Calculations on K2P2S6 (space group Immm, no. 71) with r2SCAN yield a theoretical least direct gap of 2.00 eV.
Calculations on Zr2HgC (space group P63/mmc) with a learned potential, quasi-harmonic to first order, on a structure that the potential relaxed and DFT didn't yield a thermal expansion along c at 300 K by a learned potential of 7.8 10⁻⁶/K.
With r2SCAN+rVV10, we obtain for the yttrium gallium sulfide Y2GaS2 (space group P4/nmm, no. 129) a formation energy of -1.82 eV per atom.
With r2SCAN+rVV10, we obtain for the barium telluride Ba4Te3 (space group I-43d, no. 220) a largest atomic moment of 0.15 μB, a magnetisation of 0.08 T, a size of the spin polarisation at Fermi level of 77 % and a lead of parallel spins over the best other order of 14 meV per magnetic atom.
Calculations on Mg2PBr (space group P3m1, no. 156) with r2SCAN+rVV10 yield a density of 2.91 g/cm³ and a cohesive energy of 3.27 eV/atom.
With HSE06, we obtain for the thallium lutetium fluoride TlLuF6 (space group R-3, no. 148) a theoretical least direct gap of 6.29 eV.
With a calculation of effective masses (r2SCAN on HSE06's structure, without spin-orbit coupling), we obtain for YSbO4 (space group P2/c, no. 13) a hole mass in the lightest direction of 2.30 mₑ, a hole mass in the heaviest direction of 5.37 mₑ, a holes' distance to the next band at their edge of 0.11 eV, an electrons' least distance to the next band, among the states near their edge of 1.97 eV, a holes' least distance to the next band, among the states near their edge of 0.00 eV and a distance from the electrons' edge to the other spin's of 0.00 eV.
With r2SCAN+rVV10, we obtain for ThSb2O2(BO3)2 (space group R-3m, no. 166) a theoretical band gap of 3.95 eV.
With r2SCAN+rVV10, we obtain for delafossite AgRhO2 a static dielectric constant of 12.2.
With DD-r2SCANH with spin-orbit coupling, we obtain for Cs2PbI2Cl2 (space group I4/mmm) a theoretical band gap of 3.26 eV. When Cs2PbI2Cl2 (I4/mmm) is measured, the optical gap is 3.04 eV.
Calculations on the potassium copper selenide KCu4Se3 (space group P4/mmm, no. 123) with r2SCAN+rVV10 yield a highest vibration at Γ, without the longitudinal shift of 201 cm⁻¹, a lowest optical vibration of 47 cm⁻¹ and a frequency of K in step with its own copies of 104 cm⁻¹.
With HSE06, we obtain for Nb3Se5Br7 (space group P21/m, no. 11) a theoretical least direct gap of 1.97 eV.
Calculations on Pb2GeF8 (space group C2/m) with DD-r2SCANH with spin-orbit coupling yield an excess of the least direct gap over the band gap by DD-r2SCANH of 0.15 eV.
Calculations on Li2PdAu (space group P4/mmm) with r2SCAN yield a theoretical band gap of 0.00 eV.
Calculations on Na2SnO2 (sodium stannite) (space group Pbcn, no. 60) with r2SCAN+rVV10 with independent particles and HSE06's gap yield an absorption coefficient at 589 nm of 0.00 per μm.
With a learned potential, Reuss's bound at 300 K, on a structure that the potential relaxed and DFT didn't, we obtain for skutterudite-type nickel triphosphide a Reuss bulk modulus at 300 K by a learned potential of 122.4 GPa.
With r2SCAN, we obtain for CaZn2As2 (space group P-3m1) a hole mass in the heaviest direction of 0.59 mₑ, a holes' distance to the next band at their edge of 0.00 eV, an electrons' least distance to the next band, among the states near their edge of 0.67 eV, a holes' least distance to the next band, among the states near their edge of 0.00 eV and a mean mass of the heavier carrier of 0.33 mₑ.
Calculations on LiMg2Zr intermetallic (space group P4/mmm, no. 123) with r2SCAN (remark: the magnetic order is undecided) yield a largest atomic moment of 0.59 μB, a magnetisation of 0.12 T, a size of the spin polarisation at Fermi level of 3 % and a lead of parallel spins over the best other order of 2.5 meV per magnetic atom.
Calculations on Zr2Sn intermetallic (space group P63/mmc, no. 194) with r2SCAN yield a resistivity at 300 K of a square wire 8 nm wide in r2SCAN of 53.2 μΩ cm.
Calculations on Sb2Te3 (space group P-3m1) with r2SCAN+D4 yield a volume of 33.6 Å³ per atom. Measurements on Sb2Te3 (R-3m) find a volume of 31.24 Å³/atom (diffraction).
Calculations on KLi2Hg3 intermetallic (space group P6/mmm, no. 191) with r2SCAN yield a net magnetic moment of 0.00 μB per atom.
With r2SCAN+rVV10, we obtain for ScHBr (space group R-3m, no. 166) a density of 4.09 g/cm³, an energy above competing phases of -63 meV/atom, a cohesive energy of 4.02 eV/atom and a states at Fermi level of 0.16 per eV per atom.
Calculations on KCu3Se2 (space group C2/m) with r2SCAN+rVV10 yield a mean electron effective mass of 0.22 electron masses.
Calculations on GeWO4 (space group C2/m, no. 12) with r2SCAN+U yield a formation energy of -1.95 eV per atom.